Simulation summary

When trigonal InGaP$_2$ (P3m1) (ε$_{biax}$ = +1.2% in the (0001) plane) is calculated with GFN1-xTB (tight binding) (remark: without LO-TO splitting), the highest optical phonon frequency at Γ is 334 cm-1. In experiments on unstrained InGaP2 (alloy, F-43m), the highest zone-centre phonon is 372 cm⁻¹ (infrared transmission). When a two-dimensional structure of HfZrSe$_4$ (uniaxial strain of +2% parallel to the shortest primitive vector) is calculated with LDA (remark: without LO-TO splitting), the highest optical phonon frequency at Γ is 243 cm-1. When cubic V$_2$MoRu (Fm$\bar{3}$m) (pressurized to 4.5 GPa) is calculated with r2SCAN (remark: without LO-TO splitting), the highest optical phonon frequency at Γ is 262 cm-1. When orthorhombic SnHfO$_4$ (Cmmm) is calculated with LDA (remark: without LO-TO splitting), the highest optical phonon frequency at Γ is 778 cm-1. When trigonal CdZn$_3$SeTe$_3$ (P3m1) is calculated with MACE-MPA-0 (machine-learned potential) (remark: without LO-TO splitting), the highest optical phonon frequency at Γ is 186 cm-1. When tetragonal Sc$_3$In$_2$N$_5$ (I4/mmm) (ε$_{biax}$ = +1% in the (001) plane) is calculated with PBE (remark: without LO-TO splitting), the highest optical phonon frequency at Γ is 617 cm-1. When cubic NbRu (Pm$\bar{3}$m) (at the lattice parameters of HfRu) is calculated with PBE (remark: without LO-TO splitting), the highest optical phonon frequency at Γ is 77 cm-1. When orthorhombic AlNbO$_4$ (Cmmm) (under biaxial strain of +2.4% in the (010) plane, other dimensions fixed) is calculated with PBE (remark: without LO-TO splitting), the highest optical phonon frequency at Γ is 742 cm-1. When rutile RuO$_2$ (+1% axial strain along [001] at fixed cross-section) is calculated with PBEsol (remark: without LO-TO splitting), the highest optical phonon frequency at Γ is 707 cm-1. Experiment gives unstrained RuO2 (rutile, P42/mnm) a highest zone-centre phonon of 716 cm⁻¹ (single crystal, B2g, highest of Raman-active modes only, Raman scattering). When monoclinic Ni$_3$Ag$_3$Sn$_2$ (Pm) is calculated with PET-OMat-S (machine-learned potential) (remark: without LO-TO splitting), the highest optical phonon frequency at Γ is 226 cm-1. We ran PBE on B2 NiAl (Pm-3m) (+3.6% uniaxial strain along [001], other dimensions held) (remark: without LO-TO splitting) and found that its highest optical phonon frequency at Γ is 281 cm-1. When rock salt TaC is calculated with PBE (remark: without LO-TO splitting), the highest optical phonon frequency at Γ is 542 cm-1. When tetragonal Sn$_2$ZrTiO$_4$S$_2$ (I4mm) is calculated with MACE-MPA-0 (machine-learned potential) (remark: without LO-TO splitting), the highest optical phonon frequency at Γ is 663 cm-1. When baddeleyite-type TaNO (under uniaxial strain of -1.2% in the [001] direction) is calculated with PBE (remark: without LO-TO splitting), the highest optical phonon frequency at Γ is 813 cm-1. Experiment gives unstrained TaNO (P21/c) a highest zone-centre phonon of 835 cm⁻¹ (powder, Raman at ambient conditions). We ran PBE on tetragonal KMgBi (P4/nmm) (under +1.5% shear between [100] and [001]) (remark: without LO-TO splitting) and found that its highest optical phonon frequency at Γ is 242 cm-1. When trigonal ScInN$_2$ (P3m1) is calculated with PBE (remark: without LO-TO splitting), the highest optical phonon frequency at Γ is 548 cm-1. We ran PET-OMat-S (machine-learned potential) on tetragonal SmLaSb$_2$Te$_2$ (P4mm) (remark: without LO-TO splitting) and found that its highest optical phonon frequency at Γ is 133 cm-1. We ran PET-MAD-S 1.6 (machine-learned potential) on rhombohedral NaYF$_4$ (R$\bar{3}$m) (under uniaxial strain of +1.5% in the [0001] direction) (remark: without LO-TO splitting) and found that its highest optical phonon frequency at Γ is 448 cm-1. When hexagonal LaCu$_2$ (P6/mmm) is calculated with PBEsol (remark: without LO-TO splitting), the highest optical phonon frequency at Γ is 191 cm-1. We ran PBEsol on WMo3N4 (P63mc) (remark: without LO-TO splitting) and found that its highest optical phonon frequency at Γ is 658 cm-1. When rhombohedral TiCrC$_2$ (R$\bar{3}$m) is calculated with PET-OMat-S (machine-learned potential) (remark: without LO-TO splitting), the highest optical phonon frequency at Γ is 690 cm-1. When tetragonal HfSiS (P4/nmm) (ε$_{biax}$ = -1% in the (001) plane) is calculated with PBEsol (remark: without LO-TO splitting), the highest optical phonon frequency at Γ is 391 cm-1. We ran PET-OMAD-S (machine-learned potential) on omega-Ti (remark: without LO-TO splitting) and found that its highest optical phonon frequency at Γ is 204 cm-1. We ran PBEsol on orthorhombic SrHfO$_3$ (Imma) (under uniaxial strain of +0.5% in the [100] direction) (remark: without LO-TO splitting) and found that its highest optical phonon frequency at Γ is 817 cm-1.